According to revPBE, B2 GaRu in Pm-3m has a density of states within about 0.2 eV of the Fermi level of 0.975 states/eV per atom, a mean Fermi velocity of 4.470 10⁵ m/s and an elastic constant C11 of 262.7 GPa.
According to DFT-PBE, B$_{3}$COs$_{2}$ in Pmn2$_{1}$ has a volume of 9.1 Å³ per atom.
According to r2SCAN+D3(BJ), Pt2SnTe6 in P-3m1 (-3% uniaxial strain along [1-100], other dimensions held) has a density of states within about 0.2 eV of the Fermi level of 0.415 states/eV per atom.
At the PET-OMAD-S (machine-learned potential) level, C$_{5}$Ge$_{3}$ in P-43m shows a shear modulus (Hill average) of 186.3 GPa, a Young's modulus (Hill average) of 435.7 GPa, an elastic constant C11 of 414.8 GPa, an elastic constant C12 of 122.1 GPa and an elastic constant C44 of 219.0 GPa.
According to DFT (r2SCAN), SnHfO2S in P4/mmm (at 6 GPa) has a volume of 16.4 Å³ per atom.
At the DFT-PBEsol level, a sheet of BaSb2Te4 (on the lattice of PbSb2Te4) shows an ionization potential of 5.23 eV.
At the RPBE level, an isolated sheet of AsBiSe$_{2}$Te shows a calculated band gap of 0.94 eV.
According to DFT-PBE, an isolated sheet of GaSe (uniaxial strain ε$_{yy}$ = -1.5%, y in-plane and ⊥ shortest lattice vector) has a mean distance to the nearest neighbour of 2.474 Å, a height between the outermost atoms of 4.830 Å, a shortest distance from Se to its first shell of neighbours of 2.481 Å, a longest distance from Se to its first shell of neighbours of 2.492 Å and a transverse strain in the plane of 0.368 %.
Experimentally, AlAs (phase not stated) has a density of 3760 kg/m³ (4 K). At the DFT (r2SCAN) level, rocksalt AlAs shows a density of 4.653 g/cm³, a mean distance to the nearest neighbour of 2.630 Å, a lattice constant a of 5.259 Å and a shortest distance from Al to another atom of 2.630 Å.
At the DFT-PBEsol level, AuGeLi$_{2}$ in F-43m (+0.8% strain applied along the [001] axis) shows a density of 8.104 g/cm³, a mean distance to the nearest neighbour of 2.662 Å, a shortest distance from Au to its first shell of neighbours of 2.662 Å, a longest distance from Au to its first shell of neighbours of 2.662 Å and a mean transverse strain of -0.333 %.
At the PET-OMat-S (machine-learned potential) level, BiFe$_{2}$O$_{6}$Sc in R3 shows an elastic constant C44 of 57.87 GPa, a Poisson's ratio (Hill average) of 0.300, a longitudinal speed of sound in a polycrystal of 5.920 km/s, a transverse speed of sound in a polycrystal of 3.166 km/s and an elastic Debye temperature of 458.6 K.
According to DFT-PBE, AlAs$_{6}$Ga$_{5}$ in P3m1 (+1.6% strain applied along the [1-100] axis) (remark: doubtful: the gap is so narrow that the bands may be inverted) has a hole mass (harmonic mean over directions) of 0.045 m_e.
According to MACE-MPA-0 (machine-learned potential), Cl$_{2}$Pb in Fm-3m (+1.5% strain applied along the [110] axis) has an energy relative to the unstrained cell of 0.465 meV/atom and a uniaxial stress, positive in tension of 0.340 GPa.
In the lab, NbC (Fm-3m) shows a bulk modulus of 281 GPa (powder, synchrotron X-ray diffraction in a diamond anvil cell to 38 GPa). At the DFT-PBE level, rock-salt NbC in Fm-3m shows a bulk modulus of 301 GPa.
According to DFT-PBE, Hg$_{9}$La$_{11}$Ni$_{4}$ in Cmmm has a volume of 26.7 Å³ per atom.
At the hybrid DFT (HSE06) level, an isolated sheet of CaCdCl$_{4}$ (uniaxial strain ε$_{yy}$ = -1.5%, y in-plane and ⊥ shortest lattice vector) shows an ionization potential of 9.03 eV.
In experiments on MnWO4 (P2/c), the volume is 11.53 Å³/atom (diffraction). According to DFT-PBEsol, MnWO4 in P2/c (spins alternating (001) planes) has a volume of 11.1 Å³ per atom.
At the DFT-PBEsol level, Mg3HgSTe3 in Pmm2 shows a bulk modulus of 40 GPa.
At the PBE0 level, AlAsInP in Pmm2 (+1.2% (001) biaxial strain) shows a calculated smallest direct gap of 2.221 eV.
At the PET-OMat-S (machine-learned potential) level, TiVMnNi in P4mm shows a formation energy of -0.27 eV per atom.
According to DFT-PBEsol, AsGa$_{3}$P$_{2}$ in Cc (-2% (001) biaxial strain) has a longest distance from Ga to its first shell of neighbours of 2.425 Å and a strain normal to the (001) plane of 0.943 %.
According to MACE-MPA-0 (machine-learned potential), CoNiSn$_{2}$ in Pmm2 (-1.2% strain applied along the [100] axis) (remark: doubtful: it relaxed to a cell whose proportions differ from the given one's by over 8%) has a volume of 16.9 Å³ per atom.
At the PW91 level, ISe$_{8}$Ta$_{2}$ in I422 (remark: doubtful: it includes the strain energy of another functional's geometry) shows a formation energy of -0.55 eV per atom.
At the PBE0@PBE level, Al$_{8}$S$_{7}$Se in P3m1 (under 0.5 GPa) shows a calculated band gap of 2.66 eV.